Calculated properties

MACE-MPA-0 (machine-learned potential) gives CsTlCd2Sb2 in P-3m1 (remark: without LO-TO splitting) an ω_max(Γ) of 103 1/cm.
EAM (force field) predicts that W13Ta3 in Amm2 (remark: without LO-TO splitting) has an ω_max(Γ) of 228 1/cm.
PBEsol predicts that strontium digallide in P6/mmm (uniaxial strain ∥ [1-100]: +4.5%, transverse dimensions constant) (remark: without LO-TO splitting) has an ω_max(Γ) of 211 1/cm.
WC gives PbTi3 in Pm-3m (remark: without LO-TO splitting) an ω_max(Γ) of 241 1/cm.
MACE-MPA-0 (machine-learned potential) gives Sr2AuGa in Amm2 (remark: doubtful: it relaxed to a cell whose proportions differ from the given one's by over 8%; without LO-TO splitting) an ω_max(Γ) of 135 1/cm.
HSE06 gives Al6Ga2Ru in P-62m (remark: without LO-TO splitting) an ω_max(Γ) of 333 1/cm.
PET-OMat-S (machine-learned potential) gives Hf2Ta3Si4 in P21/c (remark: without LO-TO splitting) an ω_max(Γ) of 450 1/cm.
rVV10 gives C4F6 in R-3m (remark: without LO-TO splitting) an ω_max(Γ) of 2317 1/cm.
SevenNet-l3i5+D3(BJ) (machine-learned potential) gives Bi4As2Te3 in P-3m1 (remark: without LO-TO splitting) an ω_max(Γ) of 147 1/cm.
PBEsol predicts that ordered Cd0.2Mg0.8S0.4Se0.6 in I-4m2 (remark: without LO-TO splitting) has an ω_max(Γ) of 369 1/cm.
vdW-DF2 gives plutonium monoselenide in Pm-3m (remark: without LO-TO splitting) an ω_max(Γ) of 88 1/cm.
PBEsol gives AlInSrF6 in P312 (remark: without LO-TO splitting) an ω_max(Γ) of 548 1/cm.
PET-OMat-S (machine-learned potential) predicts that Ti3Ta5 in Im-3m (using the Ta5W3 cell parameters) (remark: without LO-TO splitting) has an ω_max(Γ) of 210 1/cm.
HSE06+D3 gives CBrN in I4mm (remark: without LO-TO splitting) an ω_max(Γ) of 2327 1/cm. Experiment gives CBrN (Pmmn) a highest zone-centre phonon of 2190 cm⁻¹ (polycrystal, 78 K, Raman).
HSE06 gives Al2PtEu in R-3m (remark: without LO-TO splitting) an ω_max(Γ) of 355 1/cm.
PBEsol gives TaCrV8 in C2/m (remark: without LO-TO splitting) an ω_max(Γ) of 275 1/cm.